Computed values

When NbNaN₂ (I4₁/amd) is calculated with HSE06, the calculated band-gap energy is 0.44 eV.

When UCrO₆ (P4₂/m) is calculated with r²SCAN+U, the calculated band-gap energy is 2.16 eV.

When caesium cadmium chloride (P4/mmm) is calculated with DD-r²SCANH with spin-orbit coupling, the calculated band-gap energy is 5.86 eV. Experimentally, CsCdCl3 (P63/mmc) has an optical gap of 4.75 eV (optical absorption).

When GaCuHf₂Sb₂ (P4̄m2) is calculated with r²SCAN, the calculated band-gap energy is 0.00 eV.